HSE06@PBE run on SbSe2 (C2/c, no. 15) (remark: doubtful: the step to a band edge, which was taken from another method's bands, may not hold here) finished: theoretical smallest direct gap = 0.678 eV
r²SCAN0 run on rhombohedral LaAlO3 (R-3c) finished: theoretical smallest direct gap = 6.713 eV; vs observed: band gap 5.6 eV (single crystal, optical measurement)
HSE06@PBE run on ordered Sn0.1Si0.4Ge0.5 (I-4, no. 82), -1% uniaxial strain parallel to [001] finished: theoretical smallest direct gap = 1.844 eV
LDA run on trigonal selenium (P3_221, no. 154), under biaxial strain of -1% in the (0001) plane finished: theoretical smallest direct gap = 0.308 eV; vs observed: unstrained Se (P3221): smallest direct gap 1.95 eV (at an unstated temperature)
HSE06@PBE run on beryllium chloride (P3_121, no. 152) finished: theoretical smallest direct gap = 7.905 eV
HSE06 run on magnesium silicide (Fm-3m, no. 225) finished: theoretical smallest direct gap = 2.587 eV; vs observed: smallest direct gap 2.27 eV (antifluorite, E0 transition at k = 0, tentative assignment, electroreflectance)
PBEsol0 run on Ga3AsSb2 (I-4m2, no. 119), +2.4% uniaxial strain parallel to [001] finished: theoretical smallest direct gap = 1.190 eV
GW (G₀W₀@PBE) run on t-hafnium oxide finished: theoretical smallest direct gap = 6.363 eV; vs observed: HfO2 (monoclinic, P21/c): smallest direct gap 5.61 eV (powder, 300 K, diffuse reflectance)
GLLB-SC run on ZrSiC2 (P6_3mc, no. 186), under biaxial strain of +3% in the (0001) plane finished: theoretical smallest direct gap = 2.103 eV
HSE06 run on potassium scandium tin oxide KScSn2O6 (P4/mmm, no. 123) finished: theoretical smallest direct gap = 3.473 eV
LDA run on ordered In0.75Ga0.25Se0.625S0.375 (P3m1, no. 156), +3% uniaxial strain parallel to [1-100] (remark: doubtful: the gap is so narrow that the bands may be crossed or inverted) finished: theoretical smallest direct gap = 0.048 eV
HSE06@PBE run on NaCsGeF6 (F-43m, no. 216) finished: theoretical smallest direct gap = 8.210 eV